Computed values

At the DFT-r2SCAN level, perovskite neodymium scandium oxide (remark: without LO-TO splitting) shows a highest Γ-point phonon frequency of 670 cm-1. In the lab, it shows a highest zone-centre phonon of 667 cm⁻¹ (295 K, polarized Raman). At the DFT-HSE06 level, CuScGaO4 in P2/m shows a theoretical smallest direct band-gap energy Eg,dir of 2.93 eV. According to r²SCAN+rVV10, Al4Cr3Te10 (aluminum chromium telluride) in R3m (remark: the magnetic order is undecided) has a net magnetic moment μ of 0.59 Bohr magnetons per atom. According to DFT-r2SCAN, As5 Co8 Ge3 in Pm has a theoretical band gap Eg of 0.00 eV. According to DFT-r2SCAN, a (001)-oriented surface of Al1 Ca3 S8 Sc1 Si1 in Pc has a surface formation energy of 0.65 J/m². According to DFT-HSE06, Cd2TiO4 (cadmium titanium oxide) in Fd-3m has a theoretical band gap Eg of 3.93 eV. According to DFT-r2SCAN, intermetallic SrMg2Ni9 in P4/mbm has a formation energy per atom of -0.08 eV/atom. At the DFT-r2SCAN level, monoclinic tungsten(IV) oxide shows a net magnetic moment μ of 0.00 Bohr magnetons per atom.